Calculated properties

* ZnHg₂SSe₂ (Cmc2₁): PET-OMat-S (machine-learned potential) shear modulus (Hill average) 17.65 GPa, Young's modulus (Hill average) 47.24 GPa, Poisson's ratio (Hill average) 0.338, longitudinal speed of sound in a polycrystal 3.266 km/s, transverse speed of sound in a polycrystal 1.614 km/s, elastic Debye temperature 180.2 K
* Rb₄AuI₃ (Cmmm): MACE-MPA-0 (machine-learned potential) energy of formation -1.30 eV/atom
* ZnSiN₂ (P3m1), [112̄0] axis strained uniaxially by +1.5%: mTASK calculated band gap 1.80 eV
* LaWF₆ (Fm3̄m): DFT (PBEsol) calculated band gap 0.00 eV
* Sc₂PC (R3̄m): N12 volume 14.6 Å³/atom
* Pd6In3Mg2Ga (Cmmm): SevenNet-l3i5 (machine-learned potential) (remark: doubtful: it relaxed to a cell whose proportions differ from the given one's by over 8%) bulk modulus 120 GPa
* Al₃InSe₄ (Pm3̄m), [110] axis strained uniaxially by +1.6%: WC (remark: doubtful) density of states within about 0.2 eV of the Fermi level 0.491 states/eV per atom
* Cs₂SbOF₅ (I4mm): MS-PBEl energy of formation -2.39 eV/atom
* Au₂Zn (Cmc2₁): PET-OMat-S (machine-learned potential) energy of formation -0.16 eV/atom
* Ni5InP (P4/mmm): PET-OMat-S (machine-learned potential) volume 12.5 Å³/atom
* Al6As5Sb (Pmm2), on the lattice of Ga6As5Sb: B3PW91 calculated smallest direct gap 2.005 eV
* Pb4SiGe5 (Cm), on the lattice of Sn4SiGe5: DFT (PBEsol) (remark: without LO-TO splitting) top optical phonon 376 cm-1
* Fe₆TlGe (P4/mmm): HSE06 hybrid DFT energy of formation 0.09 eV/atom
* PbCdSn₂Te₄ (P2/m): r2SCAN meta-GGA (remark: without LO-TO splitting) top optical phonon 116 cm-1
* Ga4PAs3 (P-4m2): DFT (PBEsol) shear modulus (Hill average) 45.54 GPa, Young's modulus (Hill average) 113.2 GPa, elastic constant C11 142.7 GPa, elastic constant C12 25.72 GPa, elastic constant C13 51.90 GPa
* AgCd₂TlSe₄ (I4̄2m): optB88-vdW volume 30.5 Å³/atom
* W₃MoSe₂Te₆ (P3m1): rVV10 lowest optical phonon at the zone centre (negative if imaginary) 14.81 cm⁻¹
* Mo₄W₅ (P3̄m1): PET-OMat-S (machine-learned potential) (remark: without LO-TO splitting) top optical phonon 241 cm-1
* Rb₂HfCl₂I₄ (C2/m), [100] axis strained uniaxially by -0.5%: r2SCAN meta-GGA volume 38.5 Å³/atom
* 3R beta-CuCNS: HSE06 hybrid DFT lattice constant a 3.904 Å, lattice constant c 16.43 Å, density 2.794 g/cm³, mean distance to the nearest neighbour 1.477 Å; vs expt.: a = 3.857, c = 16.449 Å (3-layer polytype, powder X-ray diffraction); CuCNS (phase not stated): density = 2.846 g/cm³
* TiMoSiGe (Pmm2): r2SCAN meta-GGA density of states within about 0.2 eV of the Fermi level 0.486 states/eV per atom
* IrAgIn₂ (Pmmm): r2SCAN meta-GGA density 12.06 g/cm³, mean distance to the nearest neighbour 2.864 Å, lattice constant a 3.078 Å, lattice constant b 3.721 Å, lattice constant c 6.370 Å, mean distance from the Ag site to its 14 nearest neighbours 3.114 Å
* Ge₃As₄ (Fd3̄m): OFR2 energy of formation 0.24 eV/atom
* AgCu2PS4 (Pmn21), +1.6% biaxial strain in the (001) plane: mBEEF calculated band gap 1.66 eV